DFT results

zircon scandium orthovanadate / HSEsol / calculated E$_{gap}$: 4.06 eV; vs measured: optical gap 3.49 eV (77 K, lowest band of the luminescence excitation spectrum)
Fe3 Ni2 in C2/m / OFR2 (remark: doubtful: it includes the strain energy of another functional's geometry) / formation energy per atom: 0.02 eV atom⁻¹
As3 Ba2 Ca2 Li4 Sb1 in Cm / SCAN+rVV10 (remark: doubtful: it includes the strain energy of another functional's geometry) / enthalpy of mixing ΔH$_{mix}$ from the P$\bar{3}$m1 end members Li$_{2}$BaCaAs$_{2}$ and Li$_{2}$BaCaSb$_{2}$: 12.01 meV per atom
Mg1 S1 Se2 Te1 Zn3 in Cm / r²SCAN / wavenumber of the lowest-lying optical phonon at the Brillouin zone centre (negative if imaginary): 67.92 cm⁻¹